When Mo3Co3Ru2 (space group #25) is calculated with SevenNet-l3i5 (machine-learned potential), the volume is 13.7 Å³/atom.

When SbO2 (space group #141) (lattice fixed to that of BiO2) is calculated with r²SCAN, the density of states within about 0.2 eV of the Fermi level is 0.192 states/eV per atom.

We ran PET-OMat-S (machine-learned potential) on GdGa2 (space group P6/mmm) and found that its volume is 21.6 Å³/atom. Measurements on it find a volume of 21.30 Å³/atom (diffraction).

We ran PBEsol+D3(BJ) on CsKTeSe (space group P3m1) (on the lattice of CsRbTeSe) and found that its electron effective mass is 0.35 m_e.